At the r2SCAN+rVV10 level, AlBiBr6 (P-1, #2) shows a V/N of 32.5 Å³/atom. In the lab, it shows a volume of 33.22 Å³/atom (diffraction).
According to r2SCAN, Sr2SiSe3S (P21, #4) has a V/N of 27.1 Å³/atom.
According to r2SCAN+rVV10, PdAsSe (P213, #198) has a V/N of 19.1 Å³/atom. In experiments on it, the volume is 18.87 Å³/atom (diffraction).
At the r2SCAN+rVV10 level, SrAgTeF (P4/nmm, #129) shows a V/N of 22.3 Å³/atom.
According to r2SCAN+rVV10, α-GaGeTe has a V/N of 27.8 Å³/atom.
At the r2SCAN+rVV10 level, VK2O2F3 (Pnma, #62) shows a V/N of 14.2 Å³/atom. Experimentally, it has a volume of 14.84 Å³/atom (diffraction).
At the r2SCAN level, MoTiHg3O2F8 (P-1, #2) shows a V/N of 17.3 Å³/atom.
At the PBEsol level, RhCoCa2H6 (Fm-3m, #225) shows a V/N of 8.8 Å³/atom.
According to PBEsol, SrPd2H3 (I4/mmm) has a V/N of 11.6 Å³/atom.
According to r2SCAN, Ga4Ir4La3 (I-43m, #217) has a V/N of 20.9 Å³/atom.
According to r2SCAN, NbCsSe2 (P63/mmc, #194) has a V/N of 25.5 Å³/atom.
At the r2SCAN level, BiMn2Sb (Pmmn, #59) shows a V/N of 22.9 Å³/atom.